DFT results

| Formula | Space group | System | Functional | Remark | Result | observed |
|---|---|---|---|---|---|---|
| Cu2KSe2 | I4/mmm | - | BLYP | doubtful: it relaxed to a cell whose proportions differ from the given one's by over 8% | average volume per atom 24.0 Å³ per atom | Cu2KSe2 (Fmmm): volume 21.91 Å³/atom (diffraction) |
| SrSnTi2O6 | P4/mmm | at 4 GPa | GGA-PBE | - | m$_{e}$* 0.61 mₑ | - |
| HfSiC$_{2}$ | P6$_{3}$mc | +0.5% biaxial strain parallel to (10$\bar{1}$0) | GGA-PBEsol | - | softest optical mode frequency at q = 0 (negative if unstable) 44.53 cm⁻¹ | - |
| NiCu$_{4}$ | C2/m | ε$_{biax}$ = +1% in the (100) plane, all other strains zero | PET-MAD-S 1.6 (machine-learned potential) | - | elastic strain energy 2.298 meV atom⁻¹; average in-plane normal stress (+ tensile, − compressive) 3.217 GPa | - |
| Pt$_{2}$Ni$_{2}$GeSi | P$\bar{6}$m2 | - | MACE-MPA-0 (machine-learned potential) | - | softest optical mode frequency at q = 0 (negative if unstable) -115.1 cm⁻¹ | - |
| Ti$_{4}$CN$_{3}$ | Cmmm | +1% biaxial strain parallel to (001) | CHGNet 0.3.0 (machine-learned potential) | - | average volume per atom 9.8 Å³ per atom | - |
| Sr$_{2}$TiTaO$_{6}$ | P4/mmm | shear strain of +4.5% between the [110] and [001] directions | PET-OMat-S (machine-learned potential) | - | elastic strain energy 6.325 meV atom⁻¹; stress in shear 3.492 GPa | - |
| YSc2In3N6 | C2/m | +1.5% biaxial strain in the (010) plane | revTPSS | - | orientationally averaged effective hole mass (harmonic average) 0.560 mₑ | - |
| BAlSb$_{2}$ | P3m1 | - | GGA-PBEsol | - | mass density 5.037 g/cm3; mean nearest-neighbour (NN) spacing 2.382 Å; a-axis length 3.969 Å; cell length c 6.797 Å; mean distance d$_{avg}$ of the 4 nearest atoms from the B site 2.368 Å | - |
| Al$_{5}$PAs$_{2}$Sb$_{2}$ | Imm2 | - | GGA-PBE | - | E$_{f}$ -0.35 eV per atom | - |
| SrTiN2 | P4/nmm | - | r²SCAN | doubtful | orientationally averaged effective hole mass (harmonic average) 0.437 mₑ | - |
| BaSrTi$_{2}$O$_{6}$ (BST 50/50) | P4/mmm | P4/mmm-type order, 67% pairs of dissimilar atoms | GGA-PBE | doubtful: the cells may differ in a second way, such as a distortion that only some of them made, so their differences needn't come from the stated change | average volume per atom 12.7 Å³ per atom | - |
| cubic perovskite RbBiO$_{3}$ | - | with the lattice vectors of CsBiO$_{3}$ | BLYP | - | density of electronic states g(E) within roughly 0.2 eV on either side of the Fermi level 0.874 states/eV per atom | - |
| YbSnWO$_{6}$ | P4mm | under 3 GPa | GGA-PBEsol | - | average volume per atom 13.1 Å³ per atom | - |
| face-centered cubic copper | - | uniaxial [111] strain of +2.4% | GFN1-xTB (tight binding) | - | average volume per atom 14.0 Å³ per atom | unstrained Cu (Fm-3m): volume 11.81 Å³/atom (diffraction) |
| Mn$_{2}$HfTiO$_{6}$ | R3 | +0.5% biaxial strain parallel to (0001) | GGA-PBEsol | - | calculated energy band gap 0.88 eV | - |
| rock-salt sodium fluoride | - | - | GW (G0W0 from PBE) | - | calculated minimum direct band gap 10.57 eV | band gap 12.0 eV (298 K, approximate value) |
| Ga$_{3}$P$_{2}$Sb | P2/m | - | LDA | doubtful: it includes the strain energy of another functional's geometry | E$_{f}$ 0.02 eV per atom | - |
| Mo$_{3}$PdPt$_{2}$Si$_{3}$ | P3m1 | - | GGA-PBE | - | average volume per atom 17.6 Å³ per atom | - |
| antiperovskite Sc$_{3}$InN | - | ε$_{biax}$ = -4.5% in the (001) plane, all other strains zero | GGA-PBEsol | - | mean nearest-neighbour (NN) spacing 2.303 Å; minimum first-shell coordination distance d$_{min}$ of In 2.982 Å; distance from indium to the furthest atom in its first coordination sphere 3.053 Å | - |
| Mn$_{2}$OF$_{5}$ | Pc | - | PBE+U | - | net magnetization 0.88 Bohr magnetons per atom | - |
| SrPt$_{2}$BiP | I4mm | - | r²SCAN | - | E$_{f}$ -0.66 eV per atom | - |
| Pb$_{2}$InNbO$_{6}$ (PIN) | Amm2 | ε$_{biax}$ = +2% in the (100) plane, all other strains zero | revPBE | - | calculated minimum direct band gap 2.746 eV | - |
| InGa$_{2}$Al$_{3}$N$_{6}$ | Cm | - | r²SCAN | - | calculated minimum direct band gap 2.450 eV | - |